Calculations on WPdPt (Cmcm) (+3.6% biaxial strain in the (100) plane) with HSEsol yield a calculated energy band gap of 0.00 eV.
Experiment gives unstrained ZnGa2O4 (Fd-3m) an electronic permittivity of 3.78 (single crystal, infrared ellipsometry). Experiment gives unstrained ZnGa2O4 (spinel, Fd-3m) a refractive index of 1.948 (single crystal, at 600 nm, ellipsometry). With r2SCAN+D3(BJ)-ATM, we obtain for spinel ZnGa2O4 (-1.5% uniaxial strain along [111]) a lowest q = 0 optical phonon frequency ν_opt (minus sign if imaginary) of 131.9 1/cm, a direction-averaged optical dielectric constant of 3.824, a static refractive index n(0) averaged over directions of 1.955 and a birefringence (n_e − n_o) of -0.014.
With MACE-MPA-0 (machine-learned potential), we obtain for Ba2LaTaO6 (R-3) (remark: without LO-TO splitting) a top zone-centre optical mode of 740 1/cm.
Calculations on HfZrTiTe6 (P3m1) with LDA yield an E_form of -0.81 eV atom⁻¹.
Calculations on La3YO (Pm-3m) (at 1 GPa) with r2SCAN (remark: without LO-TO splitting) yield a top zone-centre optical mode of 275 1/cm.
With LAK, we obtain for Cs2CuPbF6 (Fm-3m) (on the lattice of Cs2AgPbF6) a DOS within ~0.2 eV of E_F of 0.424 states/eV per atom, a spin polarization ratio near the Fermi energy of -100 % and a largest atomic spin magnetic moment of 0.762 Bohr magnetons.
Calculations on LaYPd2 (Pm) with PBEsol yield a DOS within ~0.4 eV of E_F of 0.680 states/eV per atom.
With r2SCAN, we obtain for Sc4IrAu (P4/mmm) (on the lattice of Ti4IrAu) (remark: doubtful: the run may have ended in a false, metastable or unconverged electronic or spin state) a lowest q = 0 optical phonon frequency ν_opt (minus sign if imaginary) of 73.31 1/cm.
With HSE06, we obtain for In2Mg (I4/mcm) (remark: without LO-TO splitting) a top zone-centre optical mode of 289 1/cm.
With r2SCAN, we obtain for MgAg2SiSe4 (I-4) a CBM effective mass of 0.17 m_0.
Calculations on Sr2CN2F2 (P-3m1) (-1% uniaxial strain along [1-100]) with HISS yield a calculated minimum vertical band gap of 5.597 eV, a strain energy of 0.386 meV atom⁻¹ and a uniaxial stress (tension positive) of -0.740 GPa.
With PBEsol, we obtain for YInSe2S (Cc) a bulk modulus B of 61 GPa.